| Crystal | Space group | Case | Functional | Remark | Result | measured |
|---|---|---|---|---|---|---|
| CoFe | R-3m, #166 | - | r²SCAN | - | density of states within about 0.2 eV of the Fermi energy 0.762 states/eV per atom; ⟨vF⟩ 3.570 10⁵ m/s; electron spin polarization in an energy window around EF -67.05 %; maximum local spin moment 2.769 μ_B | CoFe (Pm-3m): ordered moment 2.8 μB (for Fe, ordered alloy, approximate, neutron diffraction and magnetization) |
| ordered Sc0.8Ga0.2N | I4/mmm, #139 | - | SevenNet-l3i5 (machine-learned potential) | - | elastic modulus C44 136.8 GPa; Hill-averaged Poisson ratio 0.238; longitudinal acoustic velocity (polycrystalline average) 8.819 km/s; transverse sound velocity vt of the polycrystalline aggregate 5.172 km/s; θD from the mean sound velocity 761.7 K | - |
| rhombohedral iron(III) fluoride | - | - | DFT-LDA | - | mean atomic volume 11.3 Å3/atom | volume 12.98 Å³/atom (diffraction) |
| ordered CdSe0.5Te0.5 | P3m1, #156 | - | DFT-LDA | - | mean atomic volume 30.5 Å3/atom | - |
| NaMgNdHg | F-43m, #216 | [001] axis strained uniaxially by +1% | r²SCAN | not the ground state | density of states within about 0.2 eV of the Fermi energy 1.843 states/eV per atom; ⟨vF⟩ 1.708 10⁵ m/s; electron spin polarization in an energy window around EF 49.41 %; maximum local spin moment 3.286 μ_B; strain energy Es -0.013 meV atom⁻¹; σ_uniaxial (tensile > 0) 0.057 GPa | - |
| Ga4N3Sb | P3m1 | - | DFT-LDA | - | density of states within about 0.2 eV of the Fermi energy 0.145 states/eV per atom | - |
| TaVSe5 | I4mm, #107 | - | GGA-PBEsol | - | mean atomic volume 36.2 Å3/atom | - |
| InBNP | P3m1, #156 | - | GGA-PBE | doubtful | Hill-averaged shear modulus GH 72.90 GPa; isotropic Young's modulus in the Voigt–Reuss–Hill (VRH) scheme 183.1 GPa; elastic modulus C11 231.9 GPa; elastic modulus C12 65.25 GPa; elastic modulus C13 49.32 GPa; elastic modulus C33 347.7 GPa | - |